Lattice constant a, by material and method

### antiperovskite Sr3NSb (Pm-3m)
| source | value | notes |
|---|---|---|
| DFT (PBEsol) | 5.131 Å | calculated |
| DFT (r2SCAN) | 5.195 Å | calculated |
| DFT (PBE) | 5.215 Å | calculated |
| lab | 5.173 Å | cubic antiperovskite |

### Heusler YAu2In (Fm-3m)
| source | value | notes |
|---|---|---|
| DFT (r2SCAN) | 6.951 Å | calculated |
| DFT (PBE) | 7.003 Å | calculated |
| DFT (PBEsol) | 6.882 Å | calculated |
| lab | 6.893 Å | diffraction |
| lab | 6.905 Å | diffraction |

### ThOs2Si2 (I4/mmm)
| source | value | notes |
|---|---|---|
| DFT (r2SCAN) | 4.225 Å | calculated |
| lab | 4.19 Å | - |

### skutterudite LaPt4Ge12
| source | value | notes |
|---|---|---|
| DFT (r2SCAN) | 8.659 Å | calculated |
| lab | 8.623 Å | filled skutterudite |

### body-centered cubic Tl
| source | value | notes |
|---|---|---|
| DFT (PBE) | 3.974 Å | calculated |
| DFT (PBEsol) | 3.851 Å | calculated |
| lab | 3.88 Å | β, bcc |
| lab | 3.882 Å | β, bcc, phase stable above 230 C |

### double perovskite Ba2LuIrO6
| source | value | notes |
|---|---|---|
| DFT (r2SCAN) | 8.285 Å | calculated |
| lab | 8.284 Å | 4 K, neutron powder diffraction |

### stage-1 LiC6
| source | value | notes |
|---|---|---|
| DFT (PBE) | 4.326 Å | calculated |
| DFT (PBEsol) | 4.31 Å | calculated |
| DFT (r2SCAN) | 4.309 Å | calculated |
| lab | 4.32 Å | in situ neutron powder diffraction |
| lab | 4.305 Å | first-stage graphite intercalation compound |

### 6H-perovskite Ba3CaRu2O9
| source | value | notes |
|---|---|---|
| DFT (r2SCAN) | 5.917 Å | calculated |
| lab | 5.891 Å | diffraction |
| lab | 5.9 Å | diffraction |

### AgSCO3F3 (R-3)
| source | value | notes |
|---|---|---|
| r²SCAN+D3(BJ) | 5.149 Å | calculated |
| lab | 5.312 Å | 100 K, diffraction |

### SrCu4As2 (R-3m)
| source | value | notes |
|---|---|---|
| DFT (PBE) | 4.202 Å | calculated |
| DFT (r2SCAN) | 4.159 Å | calculated |
| lab | 4.203 Å | diffraction |

### elpasolite-type Cs2NaAlF6
| source | value | notes |
|---|---|---|
| hybrid DFT (HSE06) | 8.67 Å | calculated |
| lab | 8.628 Å | cubic elpasolite, high-pressure form |

### RbTmO2 (R-3m)
| source | value | notes |
|---|---|---|
| DFT (PBEsol) | 3.425 Å | calculated |
| lab | 3.44 Å | α-NaFeO2 type |